- PdHfSi (space group Pnma, #62), tungsten incorporated on the hafnium sublattice (W_Hf), 25% W doping: DFT (r2SCAN) unit-cell parameter a 6.485 Å, length of lattice vector b 3.827 Å, lattice constant c 7.503 Å, avg. dopant–NN distance (15 neighbors) 2.977 Å, relative change in volume per atom -3.159 %
- LaPdAl11 (space group C2/m): DFT (r2SCAN) unit-cell parameter a 5.220 Å, length of lattice vector b 12.78 Å, lattice constant c 7.197 Å
- CsK2Sb (space group Fm-3m), Ra substituting for Cs, 1 in 8: DFT (r2SCAN) unit-cell parameter a 8.643 Å, avg. dopant–NN distance (8 neighbors) 3.845 Å, relative change in volume per atom -0.096 %
- NiAu2Zn3, (101) film, about 9 Å thick (on the ordered crystal's own axes): DFT (PBEsol) unit-cell parameter a 2.999 Å, length of lattice vector b 9.829 Å, average nearest-neighbor distance 2.513 Å, thickness between the outermost atoms 7.380 Å
- YPdZn (space group P31m), In substituting for Zn, 1 in 9: DFT (r2SCAN) unit-cell parameter a 7.323 Å, lattice constant c 3.832 Å, avg. dopant–NN distance (4 neighbors) 2.803 Å, relative change in volume per atom 1.289 %
- Ir7Ti4Si6 (space group Im-3m, #229), magnesium incorporated on the titanium sublattice (Mg_Ti), site fraction 1/8: DFT (r2SCAN) unit-cell parameter a 7.889 Å, avg. dopant–NN distance (12 neighbors) 2.824 Å, relative change in volume per atom 0.290 %
- RhIr2 (space group I41/amd, #141): DFT (r2SCAN) unit-cell parameter a 3.829 Å, lattice constant c 22.96 Å, ρ_calc 19.23 g/cc, average nearest-neighbor distance 2.691 Å, shortest interatomic distance d_min 2.688 Å
- Au2Ni2La3 (space group P-1, #2): DFT (r2SCAN) unit-cell parameter a 3.990 Å, length of lattice vector b 5.950 Å, lattice constant c 8.065 Å, ρ_calc 9.191 g/cc, average nearest-neighbor distance 2.729 Å, mean La–neighbor distance (8 nearest neighbors) 3.132 Å
- FeCoNiAl (space group F-43m), Ru substituting for Co, 1 in 8: DFT (PBEsol) unit-cell parameter a 5.673 Å, avg. dopant–NN distance (8 neighbors) 2.506 Å, relative change in volume per atom 1.136 %
- CaN6 (space group Fddd, #70): hybrid DFT (HSE06) unit-cell parameter a 5.922 Å, length of lattice vector b 11.09 Å, lattice constant c 11.47 Å; vs observed: a = 5.954, b = 11.036, c = 11.331 Å (single crystal, single-crystal X-ray diffraction, on the paper's own axes)
- Zn2GeTe4 (space group I-42m, #121): DFT (r2SCAN) unit-cell parameter a 6.120 Å, lattice constant c 11.59 Å
- Y4As3Sb (space group Cmmm, #65), tellurium incorporated on the antimony sublattice (Te_Sb), site fraction 1/4: DFT (r2SCAN) unit-cell parameter a 8.384 Å, length of lattice vector b 11.84 Å, lattice constant c 4.180 Å, avg. dopant–NN distance (6 neighbors) 3.067 Å, relative change in volume per atom -0.158 %
- Mg2Si (dimagnesium silicide) (space group P-62m, #189): DFT (PBEsol) unit-cell parameter a 7.015 Å, lattice constant c 4.083 Å
- Al4ZnNi (space group Fddd, #70), iron incorporated on the aluminum sublattice (Fe_Al), site fraction 1/16: DFT (r2SCAN) unit-cell parameter a 8.196 Å, length of lattice vector b 8.195 Å, lattice constant c 11.37 Å, avg. dopant–NN distance (10 neighbors) 2.701 Å, relative change in volume per atom -0.539 %
- 4Hb-tantalum disulphide (space group P63/mmc, #194), antimony incorporated on the sulfur sublattice (Sb_S) (site 1 of 2), site fraction 1/24: r2SCAN+D3(BJ) unit-cell parameter a 3.345 Å, lattice constant c 23.83 Å, avg. dopant–NN distance (3 neighbors) 2.791 Å, relative change in volume per atom 0.580 %
- Pb2ZnCdCs4 (space group C2/m, #12): DFT (r2SCAN) unit-cell parameter a 8.595 Å, length of lattice vector b 12.17 Å, lattice constant c 7.149 Å
- Ru5Nb2Ta (space group Pbam, #55): DFT (r2SCAN) unit-cell parameter a 5.412 Å, length of lattice vector b 10.48 Å, lattice constant c 4.299 Å
- TiZr2HfC2N2 (space group C2/m, #12): DFT (r2SCAN) unit-cell parameter a 5.589 Å, length of lattice vector b 3.227 Å, lattice constant c 10.63 Å, ρ_calc 8.109 g/cc, average nearest-neighbor distance 2.256 Å, mean Ti–neighbor distance (6 nearest neighbors) 2.198 Å
- SnPb5S6 (space group P2/m, #10): DFT (r2SCAN) unit-cell parameter a 7.289 Å, length of lattice vector b 4.207 Å, lattice constant c 10.31 Å, ρ_calc 7.079 g/cc, average nearest-neighbor distance 2.960 Å, β (conventional cell) 90.03 °
- Al3NiIr2Ti3 (space group P-62m, #189): DFT (r2SCAN) unit-cell parameter a 7.114 Å, lattice constant c 3.019 Å
- In2FeHf6 (space group P-62m, #189), zinc incorporated on the indium sublattice (Zn_In), site fraction 1/6: DFT (r2SCAN) unit-cell parameter a 7.963 Å, lattice constant c 3.338 Å, avg. dopant–NN distance (11 neighbors) 3.031 Å, relative change in volume per atom -1.358 %
- AlGa4P2Sb3 (space group Cm, #8): DFT (r2SCAN) unit-cell parameter a 7.203 Å, length of lattice vector b 4.161 Å, lattice constant c 17.14 Å
- Ga3Zn2Ca (space group P6/mmm, #191), indium incorporated on the zinc sublattice (In_Zn), site fraction 1/12: DFT (r2SCAN) unit-cell parameter a 5.626 Å, lattice constant c 4.166 Å, avg. dopant–NN distance (6 neighbors) 2.770 Å, relative change in volume per atom 2.368 %
- AgLiCs2Br4 (space group P4mm, #99): hybrid DFT (HSE06) unit-cell parameter a 5.272 Å, lattice constant c 10.25 Å, ρ_calc 4.082 g/cc, average nearest-neighbor distance 2.889 Å, avg. NN distance (Br) 2.665 Å
- rock-salt tin monotelluride (space group Fm-3m, #225), magnesium incorporated on the tin sublattice (Mg_Sn), site fraction 1/16: DFT (r2SCAN) unit-cell parameter a 6.348 Å, avg. dopant–NN distance (6 neighbors) 3.068 Å, relative change in volume per atom -1.058 %
- Ag3NO3Se (space group R3c, #161), cobalt incorporated on the silver sublattice (Co_Ag), site fraction 1/12: DFT (r2SCAN) unit-cell parameter a 8.497 Å, lattice constant c 11.29 Å, avg. dopant–NN distance (2 neighbors) 1.951 Å, relative change in volume per atom -2.355 %
- CuY3GeS7 (space group P63, #173), phosphorus incorporated on the sulfur sublattice (P_S) (site 3 of 3), site fraction 1/14: hybrid DFT (HSE06) unit-cell parameter a 9.834 Å, lattice constant c 5.801 Å, ⟨dNN⟩ at the dopant site 2.218 Å, relative change in volume per atom 0.314 %
- Pb2SeTe (space group Pmm2, #25), bismuth incorporated on the selenium sublattice (Bi_Se), site fraction 1/8: DFT (r2SCAN) unit-cell parameter a 4.507 Å, length of lattice vector b 6.387 Å, lattice constant c 4.579 Å, avg. dopant–NN distance (6 neighbors) 3.286 Å, relative change in volume per atom 0.569 %
- BaSc2Te4 (space group Cmcm), Zr substituting for Sc, 1 in 8: DFT (r2SCAN) unit-cell parameter a 4.351 Å, length of lattice vector b 14.06 Å, lattice constant c 14.80 Å, avg. dopant–NN distance (6 neighbors) 2.941 Å, relative change in volume per atom -0.409 %
- Sn3Ti5 (space group P63/mcm, #193), yttrium incorporated on the titanium sublattice (Y_Ti) (15-fold site), site fraction 1/20: DFT (r2SCAN) unit-cell parameter a 8.061 Å, lattice constant c 5.466 Å, avg. dopant–NN distance (15 neighbors) 3.296 Å, relative change in volume per atom 2.039 %
- wurtzite gallium monophosphide, rhodium incorporated on the gallium sublattice (Rh_Ga), site fraction 1/18: DFT (r2SCAN) unit-cell parameter a 3.845 Å, lattice constant c 6.285 Å, avg. dopant–NN distance (4 neighbors) 2.283 Å, relative change in volume per atom -0.534 %
- Ni11PtFe2Mn2 (space group P2/m, #10), ruthenium incorporated on the iron sublattice (Ru_Fe), site fraction 1/4: DFT (PBEsol) unit-cell parameter a 5.024 Å, length of lattice vector b 3.544 Å, lattice constant c 10.05 Å, avg. dopant–NN distance (12 neighbors) 2.532 Å, relative change in volume per atom 0.886 %